Computed values

HSE06+D3 gives Hg3B2F12 in P-1 a volume per atom of 14.6 Å3/atom.
r2SCAN gives Sn3Ti4CaO12 in P-1 a volume per atom of 14.4 Å3/atom.
r2SCAN+D4 predicts that Ta4TeSe7S in P3m1 has a volume per atom of 27.0 Å3/atom.
r2SCAN gives Cu4Ru2Ba2As5 in I4/mmm a volume per atom of 19.9 Å3/atom.
r2SCAN gives hingganite-(Y) (YBeSiO5H) a volume per atom of 9.9 Å3/atom.
r2SCAN predicts that GaMo3Si5 in P2 has a volume per atom of 13.6 Å3/atom.
r2SCAN gives Nb6Ba4O13 in P4mm a volume per atom of 14.7 Å3/atom.
r2SCAN gives AlAcP2 in Pnma a volume per atom of 24.2 Å3/atom.
r2SCAN+rVV10 gives Pr2SeS2 in Pnma a volume per atom of 25.1 Å3/atom.
r2SCAN+U+rVV10 gives MoSiO5 in P4/n a volume per atom of 11.9 Å3/atom.
r2SCAN gives InWO3 in Pm-3m a volume per atom of 12.6 Å3/atom.
r2SCAN predicts that Hf2MgLiB5 in R3m has a volume per atom of 11.7 Å3/atom.
r2SCAN+rVV10 gives CsB2C4N in Amm2 a volume per atom of 14.6 Å3/atom.
r2SCAN predicts that NiMg2O4 in P4122 has a volume per atom of 9.9 Å3/atom.
HSE06+D3 gives stibioclaudetite (SbAsO3) a volume per atom of 15.5 Å3/atom. In experiments on it, the volume is 16.22 Å³/atom (diffraction).
HSE06 gives Sc2Mn6O9 in P-31m a volume per atom of 11.4 Å3/atom.
r2SCAN gives Pd21Mn11 in P4/mmm a volume per atom of 14.8 Å3/atom.
r2SCAN gives TiHfO4 in P2/c a volume per atom of 11.1 Å3/atom.
r2SCAN predicts that Be31CrC16 in I-43m has a volume per atom of 7.0 Å3/atom.
r2SCAN predicts that Pt2Re2Ta5 in I4/mmm has a volume per atom of 16.6 Å3/atom.
r2SCAN gives Mo6Ga2KN9 in P-6 a volume per atom of 12.0 Å3/atom.
r2SCAN predicts that TiO2 in P21/m has a volume per atom of 11.6 Å3/atom. Experiment gives TiO2 (P42/mnm) a volume of 10.41 Å³/atom (diffraction).
r2SCAN+U predicts that ScCuO3 in P63/mmc has a volume per atom of 10.7 Å3/atom.
r2SCAN gives DyOBr in P4/nmm a volume per atom of 20.9 Å3/atom.